With HSEsol, we obtain for ZnIn16Ge7Te32 in I-4 a calculated least direct gap of 1.00 eV, a density of 5.51 g/cm³ and an energy above competing phases of 88 meV/atom.
Calculations on C54-TiSi2 with RPBE (remark: −1.20 eV on another face) yield an adsorption energy of N by RPBE of -0.73 eV.
Calculations on Ni on Si's site in Ca3Si2P4 in P21/c with the study of a defect (r2SCAN, against HSE06's band edges) yield a defect's formation energy in mid-gap, under the growth that favours it of 1.53 eV.
With DFT-r2SCAN, we obtain for Pt2PdSi in Cmcm a density of 14.74 g/cm³, an energy above competing phases of 29 meV/atom, a cohesive energy of 5.61 eV/atom and a states at Fermi level of 0.41 per eV per atom.
With DFT-PBEsol, we obtain for the (10-11) surface of Hf2CAs in P63/mmc a surface energy of 1.95 J/m².
With DFT-r2SCAN, we obtain for the (1 3 0) surface plane of CrB-type WB a work function of 4.81 eV.
With DFT-r2SCAN, we obtain for the (0 0 1) surface plane of RhGa15Ge4Sb8Te4 in Cm a surface energy of 0.56 J/m².
Calculations on ZnAlSbTe in R3m with DFT-HSE06 yield a calculated band gap of 1.91 eV.
With DFT-r2SCAN, we obtain for the (11-21) surface plane of V2Ru3Be in P-3m1 a work function of 4.05 eV.
Calculations on Zr2CdAl in P4/mmm with DFT-r2SCAN yield a volume of 20.2 Å³ per atom.
Calculations on TiZnGa2 in P4/mmm with DFT-r2SCAN yield a mean energy of a set of vacancies of 0.73 eV.
Calculations on the (113) surface of AgAu5Ge in P4/mmm with DFT-r2SCAN yield a surface energy of 0.77 J/m².
Calculations on Sc4Se2S3 in C2/m with DFT-r2SCAN yield a volume of 20.4 Å³ per atom.
With DFT-r2SCAN, we obtain for ZnHfN2 in P3m1 a binding energy of a hydrogen-like acceptor of 12.6 meV, an orbital radius of a hydrogen-like acceptor of 19.3 Å, a binding energy of a hydrogen-like donor of 26.9 meV, an orbital radius of a hydrogen-like donor of 8.5 Å and a static permittivity that screens a point charge of 30.6.
With DFT-r2SCAN, we obtain for V3Ga2C in P4132 a net magnetic moment of 0.00 μB per atom.
With DFT-HSE06, we obtain for Ga9As8N in P1 a calculated band gap of 0.68 eV.
Calculations on the (1 0 3) surface plane of BaLaGaO4 in P212121 with DFT-r2SCAN (remark: with the H2O and NH3 split) yield an adsorption energy of H2O on a metal or metalloid ion less that of NH3 of -0.81 eV.
With r2SCAN+rVV10, we obtain for the (0 0 1) surface plane of InSn16(BF4)7F28 in Cm (remark: perhaps lowered by a distortion) a surface energy of 0.25 J/m².
Calculations on Ti5Si3B in P63/mcm with DFT-r2SCAN yield a shear modulus of 121 GPa and a Young's modulus of 291 GPa.
Calculations on orthorhombic MnP with DFT-r2SCAN yield a net magnetic moment of 0.00 μB per atom. Experimentally, MnP (Pnma) has a saturation moment per atom of 0.65 μB (saturation moment per Mn atom).
Calculations on the (010) surface of Hf2Ni3Rh3 in Pmmm with DFT-r2SCAN yield a surface energy of 2.47 J/m².
Calculations on CuPt5S8 in F-43m with DFT-r2SCAN yield a formation energy of -0.39 eV per atom.
Calculations on La2NiSb2 in P63/mmc with r2SCAN+rVV10 yield a density of 6.93 g/cm³, an energy above competing phases of 45 meV/atom, a cohesive energy of 4.96 eV/atom and a states at Fermi level of 0.16 per eV per atom.
With r2SCAN+rVV10, we obtain for SrNi2Sb2 in I4/mmm a formation energy of -0.57 eV per atom.
With DFT-r2SCAN, we obtain for NbZn5 in P4/mmm a volume of 14.6 Å³ per atom.
Calculations on Sr3GaP3 in Cmce with r2SCAN+rVV10 yield a volume of 26.4 Å³ per atom. Experiment gives Sr3GaP3 (Cmce) a volume of 26.57 Å³/atom (200 K, diffraction).
With GW (G₀W₀@r2SCAN), we obtain for BSe in R-3m (start: r²SCAN) a calculated band gap of 3.08 eV.
With DFT-r2SCAN, we obtain for a Cl interstitial in Li5Sr2Pd5 in Pmmm a volume that one added Cl atom takes up of 42.9 Å³ and a change of the cell's net moment with one Cl atom added of 0.00 μB.
Calculations on Hg7Cd8OsTe8Se8 in P1 with r2SCAN+rVV10 yield a volume of 30.9 Å³ per atom.
Calculations on Zn4V2O9 in P21 with DFT-r2SCAN yield a density of 4.67 g/cm³, an energy above competing phases of 8 meV/atom and a cohesive energy of 4.79 eV/atom.
Calculations on a neutral missing Ge atom in Ge4TeSe3 in Pmn21 with r2SCAN+rVV10 yield a change of the net moment by a vacancy of 0.00 μB.
Calculations on the (1 1 1) surface plane of TaOs3 in Pm-3m with DFT-r2SCAN yield a surface energy of 2.71 J/m².